With PBEsol, we obtain for Rh3Sn in Fmmm, #69 (remark: doubtful: it relaxed to a cell whose proportions differ from the given one's by over 8%) an average volume per atom of 15 Å³/atom. Calculations on stannic oxide in P6_322, #182 with HSE06 yield an average volume per atom of 25 Å³/atom. Experiment gives SnO2 (P42/mnm) a volume of 11.97 Å³/atom (diffraction). With MACE-MPA-0 (machine-learned potential), we obtain for In3Mg2Pd2 in C2/m, #12 an average volume per atom of 21 Å³/atom. Calculations on N6STe2Zr6 in P-31m, #162 with PBEsol yield an average volume per atom of 16 Å³/atom.